Simulation summary

Compound  Space group  Case  measured  Functional  Average volume per atom [Å³/atom]
A15 Nb3In  -  at 6 GPa  Nb3In (Pm-3n) at ambient pressure: volume = 18.64 Å³/atom (diffraction)  HSEsol+SOC  17.5
rock salt GaN  Fm-3m  -  GaN (P63mc): volume = 11.52 Å³/atom (diffraction)  DFT-r2SCAN  9.4
TiTa2Nb3  P4/mmm  -  -  CHGNet 0.3.0 (machine-learned potential)  18.2
CuAgZnSiS4  I-4  -  -  r²SCAN0  19.4
MoTiSi3C5  P3m1  -  -  DFT-PBEsol  11.3
Ti3WRu4  P4/mmm  -  -  DFT-r2SCAN  14.5
V4Co4SiGe3  P-43m  at 4 GPa  -  DFT-r2SCAN  13.2
Sc6GaN7  I4/mmm  -  -  DFT-r2SCAN  11.1